Calculated properties

crystal; symmetry; case; method; remark; result; expt.
rock-salt ScN; Fm-3m; at 3 GPa; PBEsol; -; compression modulus 226 GPa; ScN (Fm-3m): bulk modulus 221 GPa (powder, synchrotron XRD in a diamond anvil cell to 53.9 GPa)
CaMo2As2; I4/mmm; -; LDA; -; electronic density of states near the Fermi level (within about 0.2 eV) 0.696 states/eV per atom; -
AlCu; P-6m2, No. 187; -; optB88-vdW; -; minimum optical phonon frequency ω_min at the Γ point (imaginary modes negative) 182.0 cm^-1; -
AgCuAl2; P2/m; -; LDA; without LO-TO splitting; highest optical phonon frequency at Γ 361 cm^-1; -
wurtzite gallium nitride; -; uniaxially strained by -3% along [0001]; AM05; -; "total energy per atom referenced to zero strain 10.82 meV per atom; uniaxial stress (tension positive) -10.16 GPa"; -
wurtzite aluminum nitride; P6_3mc, No. 186; biaxial ε_∥ = -1%, (0001) plane; HSE06; -; calculated bandgap 5.70 eV; unstrained AlN (wurtzite, P63mc): band gap 6.2 eV (300 K, direct)
Al2AgLa; P4/nmm, No. 129; -; PBEsol+SOC; -; electronic density of states near the Fermi level (within about 0.2 eV) 0.438 states/eV per atom; -
BaMg2Sb2; P-3m1; -; PBE0@PBE; -; calculated bandgap 2.04 eV; -